Formula; Symmetry; System; Method; Remark; Result; experiment
Cd₃SSe₂; I4̄m2, #119; -; PET-OMat-S (machine-learned potential); -; lowest optical phonon frequency at Γ (imaginary shown as negative) 40.97 cm-1; -
TiGeO₄; P4̄2₁m, #113; biaxially strained by -0.75% in the (001) plane; r2SCAN; -; volume per atom 9.8 Å3/atom; -
tin diselenide; -; two-dimensional (2D) nanosheet, in-plane ε_xx = ε_yy = +3%; PBE; without LO-TO splitting; maximum zone-center phonon frequency (no LO-TO splitting) 238 cm-1; -
Ho₃NiAl₁₀; Pmmm, #47; -; PBE; -; "lattice constant a 4.022 Å; lattice parameter b 4.271 Å; unit-cell parameter c 15.97 Å"; -
beta-Sn-type indium antimonide; -; biaxially strained by +0.5% in the (001) plane; r2SCAN; -; computed band gap 0.00 eV; unstrained InSb (sphalerite, F-43m): band gap = 0.18 eV (at Γ)
ScAgI₄; P2/m, #10; -; LDA; doubtful; m_e* 0.94 m0; -
AgInSe2; R-3m; +1.6% uniaxial strain along [1-100]; optB88-vdW; -; volume per atom 23.5 Å3/atom; unstrained AgInSe2 (I-42d): volume = 27.00 Å³/atom (diffraction)
OsIrS4; P2/m; -; LDA; -; density of states N(E) averaged over approximately E_F ± 0.2 eV 0.902 states/eV per atom; -